Calculated properties

Calculations on ZrSiC2 in Pmc2_1 with LDA yield a calculated E_gap of 0.00 eV. With PBEsol+DMFT, we obtain for RhAgP2O8 in C2/m (+3% biaxial strain in the (001) plane) a calculated E_gap of 0.00 eV. With N12, we obtain for TiNi2Pt in P4/mmm a calculated E_gap of 0.00 eV. Calculations on RuAgCo2Al4 in I4/mmm with HSE06 yield a calculated E_gap of 0.00 eV. Calculations on W2MoCo2Ni7 in C2/m ((010) biaxial strain, ε = -1.5%) with HSE12s yield a calculated E_gap of 0.00 eV. With HSE03, we obtain for ordered Ca2Cu4Si0.5Ge0.5As3 in I-42m a calculated E_gap of 0.00 eV. Calculations on CsRb2CoO4 in I-4m2 with SCAN+rVV10 yield a calculated E_gap of 0.60 eV. Calculations on K2CdSnCl6 in R3 with GW (G₀W₀@r2SCAN) yield a calculated E_gap of 4.13 eV. Calculations on TlYbS2 in P6_3/mmc with DD-PBE0 (remark: 4f levels left out) yield a calculated E_gap of 1.90 eV. Calculations on CaAlCl5 in C2/c (in the CaTiCl5 lattice) with HSE06 yield a calculated E_gap of 4.90 eV. With r2SCAN-L, we obtain for NbMo2S3Se3 in P3m1 a calculated E_gap of 0.00 eV. Calculations on MgGaF5 in C2/c ((100) biaxial strain, ε = -3.6%) with GW (G₀W₀@HSE06) yield a calculated E_gap of 10.91 eV. Calculations on Sc3RhCo2Ge3 in Amm2 with vdW-DF3-opt2 yield a calculated E_gap of 0.00 eV. Calculations on Pd2Si in P-62m (-3% biaxial strain in the (11-20) plane) with HISS yield a calculated E_gap of 0.00 eV. Measurements on unstrained Pd2Si (P-62m) find a band gap of 0 eV (a metal, no gap). Calculations on Ca3GeO in Imma (+2.25% uniaxial deformation along [010]) with HSE06 yield a calculated E_gap of 0.51 eV. Experimentally, Ca3GeO (Imma) has an optical gap of 0.8 eV (from a Tauc plot for a direct gap, at room temperature, by diffuse reflectance, on a pressed powder). Calculations on Al4BPAs4 in Imm2 with evGW0@r2SCAN yield a calculated E_gap of 1.56 eV. With HSE03, we obtain for NbMo3 in Immm a calculated E_gap of 0.00 eV. Calculations on MgCu2SiSSe3 in P1 (P1 configuration, 50% heteroatomic pairs) with HSE06 yield a calculated E_gap of 2.01 eV. Calculations on ordered Hf0.5Zr0.5GeAs in P4mm with r2SCAN yield a calculated E_gap of 0.00 eV. With TM, we obtain for ordered GeSe0.25Te0.75 in Pmc2_1 ((001) biaxial strain, ε = +3%) a calculated E_gap of 0.57 eV. Calculations on Y6WO12 in R-3 (at 8 GPa) with HSE06 yield a calculated E_gap of 4.41 eV. With HSE06, we obtain for Ta6V2Pd in Immm (+1.5% uniaxial strain along [010]) a calculated E_gap of 0.00 eV. With rev-vdW-DF2, we obtain for K2O in P42/mnm a calculated E_gap of 0.56 eV. With r2SCAN, we obtain for Pb3Hg2Zn3S8 in P3m1 a calculated E_gap of 0.64 eV. Calculations on Ca2V3O8 in C2/m (ε_biax = +1.5% in the (001) plane, all other strains zero) with PBEsol yield a calculated E_gap of 0.00 eV. Calculations on Co3NiAl4 in Im-3m (in the Co3PtAl4 lattice) with MS-B86bl yield a calculated E_gap of 0.00 eV. Calculations on CaSnSb2O8 in Cmmm with QSGW yield a calculated E_gap of 3.84 eV. Calculations on Ca3LaNP2 in Immm with HSEsol yield a calculated E_gap of 1.37 eV. With r2SCAN, we obtain for ZrHg2Sb in I-4m2 (ε_biax = -2.4% in the (001) plane, all other strains zero) a calculated E_gap of 0.00 eV. With DD-PBE0, we obtain for ordered Hf0.5Ti0.5GeO4 in I-4 ((001) biaxial strain, ε = +1.6%) a calculated E_gap of 4.04 eV. With HSE06, we obtain for ordered PbS0.75Te0.25 in C2/m (+0.75% uniaxial deformation along [100]) a calculated E_gap of 0.94 eV. With r2SCAN, we obtain for La3Cu3Bi4 in I-43d (-1% uniaxial strain along [110]) a calculated E_gap of 0.42 eV.